tetragonal Pt2RhSn (#123) (+2.4% [110] uniaxial strain, lateral dimensions fixed) was studied in r2SCAN-L, where its electronic density of states near the Fermi level (within about 0.2 eV) equals 0.713 states/eV per atom and its average Fermi velocity equals 2.770 10⁵ m/s.
orthorhombic Hf3Ru (#71) was studied in LDA, where its electronic density of states near the Fermi level (within about 0.2 eV) equals 0.898 states/eV per atom and its average Fermi velocity equals 3.302 10⁵ m/s.
Ti3Sn (Pm-3n) was studied in mBEEF, where its electronic density of states near the Fermi level (within about 0.2 eV) equals 1.611 states/eV per atom.
Within PBEsol+D3(BJ), orthorhombic Cu2In (#63) ((001)-plane biaxial strain: +1%) is found to have an electronic density of states near the Fermi level (within about 0.2 eV) of 0.273 states/eV per atom, an E_strained − E_unstrained of 1.148 meV atom⁻¹ and a mean in-plane stress (negative in compression) of 1.300 GPa.
tetragonal Al2PdSrZn (#107) was studied in SCAN, where its electronic density of states near the Fermi level (within about 0.2 eV) equals 0.500 states/eV per atom.
Within LDA, WRh2 (Cmcm) is found to have an electronic density of states near the Fermi level (within about 0.2 eV) of 0.798 states/eV per atom.
Within BEEF-vdW, monoclinic ordered ZrS0.5SeTe0.5 (#6) is found to have an electronic density of states near the Fermi level (within about 0.2 eV) of 0.099 states/eV per atom.
hexagonal BaGeZn (#194) (biaxially strained by +2.4% in the (0001) plane, cell otherwise fixed) was studied in HSEsol, where its electronic density of states near the Fermi level (within about 0.2 eV) equals 0.094 states/eV per atom, its E_strained − E_unstrained equals 11.55 meV atom⁻¹ and its mean in-plane stress (negative in compression) equals 2.753 GPa.
Ti3Pd5 (P4/mmm) (+1.6% biaxial strain in the (110) plane, other dimensions held) was studied in r2SCAN+D3(BJ)-ATM, where its electronic density of states near the Fermi level (within about 0.2 eV) equals 0.655 states/eV per atom.
D022 TaNi3 (I4/mmm) was studied in LDA, where its electronic density of states near the Fermi level (within about 0.2 eV) equals 0.357 states/eV per atom and its average Fermi velocity equals 4.555 10⁵ m/s.
Within SOGGA, V2TiS5Te (P3m1) is found to have an electronic density of states near the Fermi level (within about 0.2 eV) of 0.578 states/eV per atom, a spin polarization near EF of -28.92 % and a maximum spin magnetic moment on a single atom of 0.691 μB.
MgYZn4 (Immm) was studied in r²SCAN, where its electronic density of states near the Fermi level (within about 0.2 eV) equals 0.397 states/eV per atom.
hexagonal ordered Sn0.5Ge0.5 (#186) was studied in GGA-PBEsol, where its electronic density of states near the Fermi level (within about 0.2 eV) equals 0.040 states/eV per atom.
Within GGA-PBEsol, tetragonal BaLa2Mg3 (#123) is found to have an electronic density of states near the Fermi level (within about 0.2 eV) of 0.933 states/eV per atom, a Voigt–Reuss–Hill shear modulus of 17.36 GPa, an E_Hill of 43.23 GPa, a C11 of 37.83 GPa, a C12 of 21.96 GPa and a C13 of 23.75 GPa.
triclinic ordered SrMo0.5W0.5O3 (#2) was studied in HISS, where its electronic density of states near the Fermi level (within about 0.2 eV) equals 0.149 states/eV per atom.
Within BEEF-vdW, tetragonal AuIrZnZr (#119) is found to have an electronic density of states near the Fermi level (within about 0.2 eV) of 0.412 states/eV per atom and an average Fermi velocity of 2.663 10⁵ m/s.
rhombohedral MgSnTe2 (#166) (external pressure of 1 GPa) was studied in OFR2, where its electronic density of states near the Fermi level (within about 0.2 eV) equals 0.021 states/eV per atom.
hexagonal Mg3Pd2Sr (#191) was studied in rev-vdW-DF2, where its electronic density of states near the Fermi level (within about 0.2 eV) equals 0.418 states/eV per atom.
Within rSCAN, orthorhombic AgCu3 (#65) is found to have an electronic density of states near the Fermi level (within about 0.2 eV) of 0.285 states/eV per atom and an average Fermi velocity of 10.51 10⁵ m/s.
NbVAl (Imma) was studied in HSE, where its electronic density of states near the Fermi level (within about 0.2 eV) equals 0.602 states/eV per atom.
Heusler AlCo2Ti (under uniaxial strain of +1% in the [110] direction) was studied in r²SCAN, where its electronic density of states near the Fermi level (within about 0.2 eV) equals 0.296 states/eV per atom, its average Fermi velocity equals 4.518 10⁵ m/s, its spin polarization near EF equals 98.68 %, its maximum spin magnetic moment on a single atom equals 0.824 μB, its E_strained − E_unstrained equals 1.186 meV atom⁻¹ and its uniaxial tensile stress (negative in compression) equals 3.025 GPa. In the lab, unstrained AlCo2Ti (Fm-3m) shows an ordered moment of 0.35 μB (for Co).
NiSiGe (Pmn21) was studied in LDA, where its electronic density of states near the Fermi level (within about 0.2 eV) equals 0.337 states/eV per atom.
Within PBEsol+SOC, cubic GaInLaY (#216) is found to have an electronic density of states near the Fermi level (within about 0.2 eV) of 0.524 states/eV per atom and an average Fermi velocity of 4.172 10⁵ m/s.
Within optB88-vdW, Ag2Si (R-3m) is found to have an electronic density of states near the Fermi level (within about 0.2 eV) of 0.235 states/eV per atom.